Calculated properties

CoNi4Si10 in I4/m, at 10 GPa | GFN1-xTB (tight binding) | volume per atom: 13.5 A^3/atom
germanium difluoride in No. 19 | r2SCAN+rVV10 (remark: doubtful: two programs disagree under rev-vdW-DF2) | volume per atom: 14.9 A^3/atom [expt.: volume 16.73 Å³/atom (diffraction)]
Hf2ZrCN2 in Imm2, -1% biaxial strain in the (001) plane | DFT (LDA) | volume per atom: 11.4 A^3/atom
MoWTaN3 in No. 146, +1.5% (0001) biaxial strain | PET-MAD-S 1.6 (machine-learned potential) | volume per atom: 10.6 A^3/atom